BaNb2O6 (P21/c): theory against experiment

### Volume
| source | value | notes |
|---|---|---|
| expt. | 13.86 Å³/atom | diffraction |
| PBE | 14.35 Å³/atom | calculated |